DFT results

1. Sc3Bi2 in R-3m: r2SCAN+rVV10 atomic volume 26.7 A^3/atom
2. Na2CaSnCl6 in R3: r2SCAN+rVV10 atomic volume 26.4 A^3/atom
3. Cd3PbSn2Se4Te2 in C2: HSE12s atomic volume 27.2 A^3/atom
4. Zr2AuZn in Pmmm: PET-OMat-S (machine-learned potential) atomic volume 19.2 A^3/atom
5. chalcopyrite CuBS2: PBEsol atomic volume 13.8 A^3/atom
6. orthorhombic gadolinium scandate, -1% uniaxial strain along [001]: r²SCAN atomic volume 12.5 A^3/atom; vs experimental value: unstrained GdScO3 (Pnma): volume = 12.47 Å³/atom (diffraction)
7. RbIn4I5 in I4/m, +1.5% biaxial strain in the (001) plane: PBEsol atomic volume 42.3 A^3/atom
8. CaIn2PbIBr5 in P1: r²SCAN atomic volume 38.1 A^3/atom
9. Hf3GaN2 in Immm: HSE06 atomic volume 14.4 A^3/atom
10. GaAlB2N4 in Pm, +1.5% biaxial strain in the (010) plane: PET-OMat-S (machine-learned potential) atomic volume 8.6 A^3/atom
11. Cs2PtS2 in Immm: WC atomic volume 27.9 A^3/atom
12. TlInZnSiTe4 in I222: SevenNet-l3i5 (machine-learned potential) atomic volume 32.3 A^3/atom
13. Cu7P in Fm-3m: r²SCAN atomic volume 11.6 A^3/atom
14. IrPd in P-6m2: PET-OMAD-S (machine-learned potential) atomic volume 14.3 A^3/atom
15. zinc blende beryllium sulphide, +2% uniaxial strain along [110]: r²SCAN atomic volume 14.6 A^3/atom
16. HgGaSbTe in R3m: r2SCAN+D3(BJ)-ATM atomic volume 31.5 A^3/atom
17. SrAu2SiS3Se in P1: r2SCAN0+SOC atomic volume 24.8 A^3/atom
18. Rh5Pt in P4/mmm: r2SCAN+rVV10 atomic volume 13.8 A^3/atom
19. Mg3Sc2Au2Zn in P-4m2: SevenNet-l3i5 (machine-learned potential) atomic volume 19.0 A^3/atom
20. chalcopyrite silver gallium telluride: r2SCAN+D3(BJ) atomic volume 30.0 A^3/atom; vs experimental value: volume = 29.51 Å³/atom (diffraction)
21. CdZn2Ga in P4/mmm: WC atomic volume 17.3 A^3/atom
22. Ni3RhAl6 in Amm2: r²SCAN atomic volume 12.8 A^3/atom
23. BaCuF4 in P4/mbm: r²SCAN atomic volume 16.3 A^3/atom; vs experimental value: BaCuF4 (Cmc21): volume = 14.46 Å³/atom (diffraction)
24. AuAg4Sb in P2/m: MACE-MPA-0 (machine-learned potential) atomic volume 19.3 A^3/atom